First-principles data

CdMnTe2 [Cm], +2.4% uniaxial strain along [010] by DFT (PBEsol) -> total magnetic moment per atom 0.00 μ_B/atom
α-SnO [P4/nmm] by rev-vdW-DF2 -> cell volume per atom 17.9 Å³ per atom; vs measured: volume = 18.13 Å³/atom (296 K, diffraction)
Na2TaNbS6 [Fm-3m] by PET-MAD-S 1.6+D3(BJ) (machine-learned potential) -> minimum optical phonon frequency ω_min at the Γ point (imaginary modes negative) -108.9 cm^-1
LaYV2O8 [I-4m2], +2.25% [110]/[001] shear strain by DFT (PBEsol) -> average nearest-neighbour interatomic distance 1.821 Å, shortest bond length from O to its first coordination sphere 1.707 Å, longest O–neighbour distance in the first coordination sphere 1.719 Å
Mn3Fe5 [Cmm2] by DFT (PBEsol) -> ΔHf 0.05 eV per atom
TaVSe5 [I4mm], at 2 GPa by DFT (PBEsol) -> cell volume per atom 34.5 Å³ per atom
WTe2, freestanding sheet, biaxial strain ε∥ = +3% by WC -> strain energy 21.70 meV per atom, average in-plane stress (tensile positive) 2.976 N/m
MnAs [Pnma] by DFT-LDA -> density of states within about 0.2 eV of the Fermi energy 0.544 states/eV per atom, spin polarization around the Fermi energy -50.78 %, maximum local spin moment 1.510 μB; vs measured: MnAs (NiAs type, P63/mmc): ordered moment = 3.4 μB (for Mn)
InP, +1% (001) biaxial strain by Vashishta (force field) -> cell volume per atom 25.5 Å³ per atom; vs measured: unstrained InP (F-43m): volume = 25.27 Å³/atom (diffraction)
WMoS2Te2 [P3m1] by SevenNet-0+D3(BJ) (machine-learned potential) -> cell volume per atom 20.2 Å³ per atom
TaW2MoS8 [P3m1], [1-100] axis strained uniaxially by -1.5% by r2SCAN+D3(BJ) -> density of states within about 0.4 eV of the Fermi energy 0.164 states/eV per atom, strain energy 2.992 meV per atom, uniaxial normal stress (compression negative) -3.410 GPa
Al2PAs [R3m] by PET-OMAD-S (machine-learned potential) -> minimum optical phonon frequency ω_min at the Γ point (imaginary modes negative) 81.31 cm^-1
Li2MnF6 [P-3m1] by rSCAN -> computed VBM–CBM gap 3.06 eV
Pb2ZrTiO6 [P4/mmm], at 12 GPa by DFT (PBE) (remark: doubtful) -> electron band mass 0.74 mₑ
TaVO4 [P21/c] by MACE-MPA-0 (machine-learned potential) -> Voigt–Reuss–Hill shear modulus 92.86 GPa, VRH Young's modulus 241.5 GPa, Poisson's ratio νH in the Hill approximation 0.300, polycrystalline longitudinal sound velocity 6.771 km s⁻¹, polycrystalline transverse sound velocity 3.617 km s⁻¹, Debye temperature from elastic wave velocities 532.4 K
1T-HfS2 [P-3m1] by DFT-LDA -> cell volume per atom 20.7 Å³ per atom
tetragonal BaTiO3 [P4mm], +2.4% (100) biaxial strain, out-of-plane dimension fixed by DFT (PBEsol) -> minimum optical phonon frequency ω_min at the Γ point (imaginary modes negative) -222.2 cm^-1
RuCo2Ni2Si10 [R-3m], -2% biaxial strain in the (0001) plane by SevenNet-0 (machine-learned potential) -> cell volume per atom 13.3 Å³ per atom
perovskite YCrO3, +1.5% (001) biaxial strain by PET-OMat-S (machine-learned potential) (remark: not the ground state) -> strain energy 4.776 meV per atom, mean biaxial stress (tension positive) 4.458 GPa
Ta3WC4 [R-3m], [0001] axis strained uniaxially by +2% by DFT (r2SCAN) -> density of states within about 0.2 eV of the Fermi energy 0.330 states/eV per atom
cubic perovskite SrZrO3, at 1.5 GPa by PET-MAD-S 1.6 (machine-learned potential) (remark: without LO-TO splitting) -> highest-frequency Γ mode without LO–TO splitting 570 cm^-1
SnGeO4 [I41md], +1.5% biaxial strain in the (001) plane by DFT (r2SCAN) -> electron band mass 0.22 mₑ
HfTiO4 [P-4m2] by MACE-MPA-0 (machine-learned potential) -> cell volume per atom 10.7 Å³ per atom
hexagonal CrSi2 by MACE-MPA-0 (machine-learned potential) -> bulk modulus K 206 GPa; vs measured: bulk modulus = 172 GPa (single crystal)